| Formula | Space group | System | Functional | Remark | Result | experiment |
|---|---|---|---|---|---|---|
| monoclinic ordered Si0.5Ge0.5 | Cm | neutral Si vacancy (site 5 of 5), 30-atom cell | GGA-PBEsol | - | avg. 1NN radial relaxation around the defect (+ outward, − inward) -0.341 Å; maximum host-atom displacement Δr_max 0.362 Å | - |
| trigonal Cd2AsCl | P3m1 | (11-20)-oriented surface, 6.6 Å film | revPBE+D3(BJ) | - | ionization potential 5.12 eV | - |
| rhombohedral ordered In0.5Ga0.5Te | R3m | - | PBE+D3(BJ) | - | cell volume per atom 32.4 Å^3/atom | - |
| monoclinic H4MnO2BrCl | Cm | - | TPSS | doubtful | direction-averaged hole mass m_h (harmonic mean) 1.931 m0 | - |
| cubic ordered Na0.75Li0.25H | Pm-3m | - | PW91 | - | conduction-band effective mass 0.64 m0 | - |
| chalcopyrite copper gallium diselenide | I-42d | (110)-oriented surface, 9.8 Å film | MACE-MPA-0 (machine-learned potential) | - | surface energy σ 0.37 J m-2 | - |
| ThGeO4 | I41/a | (001) surface, 14.3 Å film | LDA | - | EA 3.29 eV | - |
| Mo3S4Te2 | Cm | sheet, 1 layer | PBE+D3(BJ) | doubtful | ionization potential 4.81 eV | - |
| rhombohedral BiSbTe3 | R3m | two-dimensional structure, 1 layer | PBE+D3(BJ) | - | conduction-band effective mass 0.10 m0 | - |
| SrTi2B2O7 | R32 | - | GGA-PBE | - | highest spin moment of any atom 1.047 Bohr magnetons | - |
| monoclinic SnTiSe4 | P2/m | two-dimensional structure, 1 layer | optB88-vdW | - | formation energy -0.60 eV per atom | - |
| YPtBi | F-43m | - | LDA | - | cell parameter a 6.604 Å | a = 6.652 Å (single crystal, 250 K, single-crystal X-ray diffraction) |